## brown phase BaNd₂CuO₅
r2SCAN+D4 results
ΔHf: -2.91 eV per atom

## zircon-type ytterbium phosphate
optB88-vdW results
ΔHf: -2.92 eV per atom
experiment: formation enthalpy = -1937 kJ/mol, or -3.346 eV/atom (powder, 298 K, oxide-melt drop solution calorimetry)

## LBO (lithium triborate)
HSEsol results
ΔHf: -2.58 eV per atom
experiment: formation enthalpy = -1113.7 kcal/mol for Li2B6O10, or -2.683 eV/atom (polycrystal, 298 K, solution calorimetry)

## perovskite KMgF3 [Pm-3m]
vdW-DF2 results
compression modulus: 71 GPa
experiment: bulk modulus = 75.6 GPa (298 K, ultrasonic pulse superposition)

## zinc-blende CuCl [F-43m]
r2SCAN-L results
ΔHf: -0.50 eV per atom
experiment: formation enthalpy = -32.5 kcal/mol, or -0.705 eV/atom (298 K)

## zircon-type cerium vanadate
optB88-vdW results
compression modulus: 107 GPa
experiment: bulk modulus = 125 GPa (zircon, powder, 300 K, high-pressure synchrotron XRD)

## scheelite YLF
HSEsol results
remark: the highest polar mode's
TO(Γ) frequency: 441 cm^-1

## CuV2S4 [Fd-3m]
B3LYP results
cell length a: 10.078 Å
experiment: a = 9.824 Å (spinel)

## TbInO3 [P63cm], on the r2SCAN structure
mBJ results
remark: 4f levels left out
theoretical bandgap: 3.76 eV

## tantalum germanide (Ta₅Ge₃) [I4/mcm]
revTPSS results
cell length a: 6.593 Å
cell parameter along the c axis: 11.954 Å
experiment: a = 6.599, c = 12.01 Å (α)

## erbium chloride (ErCl₃) [C2/m]
r2SCAN meta-GGA results
cell length a: 6.818 Å
cell length b: 11.778 Å
cell parameter along the c axis: 6.573 Å

## calcite-type iron borate
DFT (PBEsol) results
volume: 8.8 Å³ per atom
experiment: volume = 8.95 Å³/atom (diffraction)

## Cs₄Ge(P₂Se₆)₂ [Pca2₁]
optB88-vdW results
ΔHf: -0.58 eV per atom

## Tl₂TeI₆ [P2₁/c]
rVV10 results
ΔHf: -0.37 eV per atom

## Sr₂CuO₂Br₂ [I4/mmm]
r2SCAN+U+rVV10 results
cell length a: 3.983 Å
cell parameter along the c axis: 17.116 Å
experiment: a = 3.991, c = 17.136 Å (single crystal, single-crystal X-ray diffraction)

## PrRu4P12 [Im-3]
vdW-DF3-opt2 results
C33: 304 GPa
C44: 103 GPa
C66: 103 GPa

## sodium triborate (NaB₃O₅) [P2₁/c]
HSE06 hybrid DFT results
volume: 11.3 Å³ per atom
experiment: volume = 11.12 Å³/atom (diffraction)

## C15 ZrZn₂
optB86b-vdW results
ΔHf: -0.31 eV per atom
experiment: formation enthalpy = -148 kJ/mol (298 K)

## C15 GdFe₂
r2SCAN+D4 results
volume: 16.6 Å³ per atom

## alpha-calcium
vdW-DF2 results
P-wave velocity: 3.99 km/s
speed of sound (shear): 1.96 km/s
Debye temperature: 187 K
experiment: longitudinal speed of sound = 4180 m/s (α (Cu type, fcc)), transverse speed of sound = 2210 m/s (α (Cu type, fcc)), Debye temperature = 230 K (fcc, 298 K, calorimetric)

## Fe2MnSi [Fm-3m]
LAK results
volume: 13.1 Å³ per atom
experiment: volume = 10.92 Å³/atom (diffraction)

## rock salt cobalt(II) oxide [Fm3̄m]
r2SCANh results
TO(Γ) frequency: 358 cm^-1
experiment: zone-centre TO phonon = 347 cm⁻¹ (rock-salt, neutron scattering)

## CuAl2O4 [Fd-3m]
HSE06 hybrid DFT results
volume: 9.4 Å³ per atom
experiment: volume = 9.33 Å³/atom (diffraction)

## rock-salt YSb [Fm-3m]
r2SCAN+D4 results
G_iso: 41.1 GPa
isotropic Young's modulus: 102 GPa
isotropic Poisson's ratio: 0.240
C11: 158 GPa
C12: 19.0 GPa
C13: 19.0 GPa